DFT results

According to r2SCAN-L, ScPd2Al3 intermetallic [P6/mmm] has a volume of 16.6 Å³/atom.
According to GGA-PBEsol, the cesium palladium oxide Cs2PdO2 [Immm] has a volume of 19.6 Å³/atom.
At the GGA-PBEsol level, Ga2InPAs2 [P3m1] (under biaxial strain of +1.5% in the (0001) plane) shows a volume of 24.1 Å³/atom.
According to r2SCAN+D3(BJ), SbSeBr [P3m1] (P3m1 order with 25% unlike pairs) has a volume of 28.9 Å³/atom.
According to HSE06+D3, the zirconium tin sulfide Zr2SnS6 [P-3m1] (under biaxial strain of -3.6% in the (0001) plane) has a volume of 22.0 Å³/atom.
At the HSE level, BaZnPbGa2 [Imm2] shows a volume of 25.3 Å³/atom.
As measured, Lu2Si2O7 (C2/m) at ambient pressure has a volume of 12.51 Å³/atom (293 K, diffraction). At the PET-OMAD-S (machine-learned potential) level, lutetium disilicate [C2/m] (at a pressure of 1.5 GPa) shows a volume of 12.6 Å³/atom.
According to SOGGA, Si5Ge6C [P3m1] (+1.5% uniaxial deformation along [0001]) has a volume of 19.8 Å³/atom.
At the r²SCAN level, In2HfSiO7 [Cm] (+1.6% uniaxial deformation along [001]) shows a volume of 13.6 Å³/atom.
According to GGA-PBEsol, RuPtAl2 intermetallic [Fmm2] has a volume of 13.5 Å³/atom.
According to SevenNet-l3i5 (machine-learned potential), Cu5Pt3 intermetallic [P4/mmm] has a volume of 13.4 Å³/atom.
In the lab, Mo (Im-3m) shows a volume of 15.59 Å³/atom (diffraction). According to HSE, Mo [I4/mmm] has a volume of 15.7 Å³/atom.
Experiment gives unstrained Mg2PN3 (Cmc21) a volume of 10.87 Å³/atom (diffraction). According to GGA-PBEsol, wurtzite-derived Mg2PN3 (+2.4% uniaxial deformation along [010]) has a volume of 10.9 Å³/atom.
At the SevenNet-l3i5 (machine-learned potential) level, lithium hexafluoroniobate [R-3] (remark: doubtful) shows a volume of 15.9 Å³/atom.
According to r2SCAN+rVV10, ordered GeSe0.5Te0.5 [Pmn2_1] (under biaxial strain of +2.4% in the (010) plane) has a volume of 27.1 Å³/atom.
According to MS-B86bl, the cesium sodium silver fluoride Cs2NaAgF6 [Fm-3m] has a volume of 19.1 Å³/atom.